Compound & Space group & Functional & Result & experimental value \\
\hline
InGaO3 (indium gallium oxide) & R-3 & r2SCAN & direction-averaged coefficient of linear thermal expansion (CLTE) at room temperature 6.8 ×10⁻⁶ K⁻¹; average linear thermal expansion coefficient between 300 and 1000 K 8.3 ×10⁻⁶ K⁻¹; full-QHA average linear expansion coefficient α at room temperature 7.0 ×10⁻⁶ K⁻¹; thermodynamic Gruneisen parameter (300 K) 1.39; rate of pressure rise with temperature at constant volume at room temperature 4.0 MPa/K; zero-point lattice expansion ΔV/V 0.72 % of volume & - \\
Mg3ZnO4 (magnesium zinc oxide) & P4/mmm & r2SCAN & direction-averaged coefficient of linear thermal expansion (CLTE) at room temperature 11.2 ×10⁻⁶ K⁻¹; average linear thermal expansion coefficient between 300 and 1000 K 13.3 ×10⁻⁶ K⁻¹; full-QHA average linear expansion coefficient α at room temperature 11.8 ×10⁻⁶ K⁻¹; thermodynamic Gruneisen parameter (300 K) 1.67; rate of pressure rise with temperature at constant volume at room temperature 5.6 MPa/K; zero-point lattice expansion ΔV/V 1.07 % of volume & - \\
Ge(SeO3)2 & Pa-3 & r2SCAN & direction-averaged coefficient of linear thermal expansion (CLTE) at room temperature 8.2 ×10⁻⁶ K⁻¹; average linear thermal expansion coefficient between 300 and 1000 K 10.1 ×10⁻⁶ K⁻¹; full-QHA average linear expansion coefficient α at room temperature 8.4 ×10⁻⁶ K⁻¹; thermodynamic Gruneisen parameter (300 K) 0.67; rate of pressure rise with temperature at constant volume at room temperature 1.5 MPa/K; zero-point lattice expansion ΔV/V 0.90 % of volume & - \\
AlB2-type TaB2 & P6/mmm & r2SCAN & direction-averaged coefficient of linear thermal expansion (CLTE) at room temperature 7.1 ×10⁻⁶ K⁻¹; average linear thermal expansion coefficient between 300 and 1000 K 8.8 ×10⁻⁶ K⁻¹; full-QHA average linear expansion coefficient α at room temperature 7.5 ×10⁻⁶ K⁻¹; thermal expansivity due to electrons 0.1 ×10⁻⁶ K⁻¹; thermodynamic Gruneisen parameter (300 K) 2.14; rate of pressure rise with temperature at constant volume at room temperature 6.5 MPa/K & linear thermal expansion coefficient = 8.5 10⁻⁶/K (mean coefficient, dilatometry) \\
LaRhGe2 (lanthanum rhodium germanide) & Cmcm & r2SCAN & direction-averaged coefficient of linear thermal expansion (CLTE) at room temperature 10.0 ×10⁻⁶ K⁻¹; average linear thermal expansion coefficient between 300 and 1000 K 10.4 ×10⁻⁶ K⁻¹; full-QHA average linear expansion coefficient α at room temperature 10.6 ×10⁻⁶ K⁻¹; thermodynamic Gruneisen parameter (300 K) 1.62; rate of pressure rise with temperature at constant volume at room temperature 3.1 MPa/K; zero-point lattice expansion ΔV/V 0.33 % of volume & - \\
Sr3Ga3SbSi2O14 & P321 & r2SCAN & direction-averaged coefficient of linear thermal expansion (CLTE) at room temperature 6.2 ×10⁻⁶ K⁻¹; average linear thermal expansion coefficient between 300 and 1000 K 7.5 ×10⁻⁶ K⁻¹; full-QHA average linear expansion coefficient α at room temperature 6.4 ×10⁻⁶ K⁻¹; thermodynamic Gruneisen parameter (300 K) 0.89; rate of pressure rise with temperature at constant volume at room temperature 2.0 MPa/K; zero-point lattice expansion ΔV/V 0.65 % of volume & - \\
CuAs2O4 & P4_2/mbc & r2SCAN & direction-averaged coefficient of linear thermal expansion (CLTE) at room temperature 18.6 ×10⁻⁶ K⁻¹; thermodynamic Gruneisen parameter (300 K) 0.73; rate of pressure rise with temperature at constant volume at room temperature 1.6 MPa/K; zero-point lattice expansion ΔV/V 0.67 % of volume; 300 K volume 15.22 Å^3/atom; density at room temperature 4.32 g/cm^3 & volume = 14.65 Å³/atom (diffraction), density = 4.49 g/cm³ (trippkeite, single crystal) \\
C11b MoSi2 & - & r2SCAN & direction-averaged coefficient of linear thermal expansion (CLTE) at room temperature 6.7 ×10⁻⁶ K⁻¹; average linear thermal expansion coefficient between 300 and 1000 K 7.6 ×10⁻⁶ K⁻¹; full-QHA average linear expansion coefficient α at room temperature 6.9 ×10⁻⁶ K⁻¹; thermodynamic Gruneisen parameter (300 K) 1.64; rate of pressure rise with temperature at constant volume at room temperature 4.3 MPa/K; zero-point lattice expansion ΔV/V 0.51 % of volume & linear thermal expansion coefficient = 8.4 10⁻⁶/K (tetragonal, 273 to 1273 K) \\
Th3P4-type La3Se4 & - & r2SCAN+rVV10 & direction-averaged coefficient of linear thermal expansion (CLTE) at room temperature 15.3 ×10⁻⁶ K⁻¹; average linear thermal expansion coefficient between 300 and 1000 K 15.8 ×10⁻⁶ K⁻¹; full-QHA average linear expansion coefficient α at room temperature 16.8 ×10⁻⁶ K⁻¹; thermal expansivity due to electrons 0.2 ×10⁻⁶ K⁻¹; thermodynamic Gruneisen parameter (300 K) 2.06; rate of pressure rise with temperature at constant volume at room temperature 3.2 MPa/K & - \\
Zn2SiO4 & R-3 & r2SCAN & direction-averaged coefficient of linear thermal expansion (CLTE) at room temperature 0.6 ×10⁻⁶ K⁻¹; average linear thermal expansion coefficient between 300 and 1000 K 2.0 ×10⁻⁶ K⁻¹; full-QHA average linear expansion coefficient α at room temperature 0.5 ×10⁻⁶ K⁻¹; thermodynamic Gruneisen parameter (300 K) 0.10; rate of pressure rise with temperature at constant volume at room temperature 0.22 MPa/K; zero-point lattice expansion ΔV/V 0.62 % of volume & linear thermal expansion coefficient = 2.95 10⁻⁶/K (298 to 773 K), Grüneisen parameter = 0.52 (willemite, high-temperature limit, thermal expansion) \\
TiTa3C4 (titanium tantalum carbide) & Pm-3m & r2SCAN & direction-averaged coefficient of linear thermal expansion (CLTE) at room temperature 5.8 ×10⁻⁶ K⁻¹; average linear thermal expansion coefficient between 300 and 1000 K 6.9 ×10⁻⁶ K⁻¹; full-QHA average linear expansion coefficient α at room temperature 5.9 ×10⁻⁶ K⁻¹; thermodynamic Gruneisen parameter (300 K) 1.95; rate of pressure rise with temperature at constant volume at room temperature 5.5 MPa/K; zero-point lattice expansion ΔV/V 0.55 % of volume & - \\
BeSiAsP & Cc & r2SCAN & direction-averaged coefficient of linear thermal expansion (CLTE) at room temperature 5.0 ×10⁻⁶ K⁻¹; average linear thermal expansion coefficient between 300 and 1000 K 6.5 ×10⁻⁶ K⁻¹; full-QHA average linear expansion coefficient α at room temperature 5.1 ×10⁻⁶ K⁻¹; thermodynamic Gruneisen parameter (300 K) 0.74; rate of pressure rise with temperature at constant volume at room temperature 1.3 MPa/K; zero-point lattice expansion ΔV/V 0.70 % of volume & - \\
ScPtSi (scandium platinum silicide) & Pnma & r2SCAN & direction-averaged coefficient of linear thermal expansion (CLTE) at room temperature 8.8 ×10⁻⁶ K⁻¹; average linear thermal expansion coefficient between 300 and 1000 K 9.4 ×10⁻⁶ K⁻¹; full-QHA average linear expansion coefficient α at room temperature 9.2 ×10⁻⁶ K⁻¹; thermodynamic Gruneisen parameter (300 K) 1.77; rate of pressure rise with temperature at constant volume at room temperature 4.1 MPa/K; zero-point lattice expansion ΔV/V 0.42 % of volume & - \\
rutile GeO2 & - & r2SCAN & direction-averaged coefficient of linear thermal expansion (CLTE) at room temperature 5.4 ×10⁻⁶ K⁻¹; average linear thermal expansion coefficient between 300 and 1000 K 7.1 ×10⁻⁶ K⁻¹; full-QHA average linear expansion coefficient α at room temperature 5.6 ×10⁻⁶ K⁻¹; thermodynamic Gruneisen parameter (300 K) 1.27; rate of pressure rise with temperature at constant volume at room temperature 3.8 MPa/K; zero-point lattice expansion ΔV/V 0.79 % of volume & linear thermal expansion coefficient = 4.51 10⁻⁶/K (tetragonal, 300 K, directional average), Grüneisen parameter = 1.166 (rutile, 293 K, thermal, from Hill average bulk modulus, ultrasonic pulse) \\
Ta5B6 (tantalum boride) & Cmmm & r2SCAN & direction-averaged coefficient of linear thermal expansion (CLTE) at room temperature 5.1 ×10⁻⁶ K⁻¹; average linear thermal expansion coefficient between 300 and 1000 K 6.3 ×10⁻⁶ K⁻¹; full-QHA average linear expansion coefficient α at room temperature 5.2 ×10⁻⁶ K⁻¹; thermodynamic Gruneisen parameter (300 K) 1.62; rate of pressure rise with temperature at constant volume at room temperature 4.6 MPa/K; zero-point lattice expansion ΔV/V 0.58 % of volume & - \\
LaCrGe3 (lanthanum chromium germanide) & P6_3/mmc & r2SCAN & direction-averaged coefficient of linear thermal expansion (CLTE) at room temperature 15.4 ×10⁻⁶ K⁻¹; average linear thermal expansion coefficient between 300 and 1000 K 16.0 ×10⁻⁶ K⁻¹; full-QHA average linear expansion coefficient α at room temperature 16.7 ×10⁻⁶ K⁻¹; thermal expansivity due to electrons 0.1 ×10⁻⁶ K⁻¹; thermodynamic Gruneisen parameter (300 K) 1.69; rate of pressure rise with temperature at constant volume at room temperature 3.4 MPa/K & - \\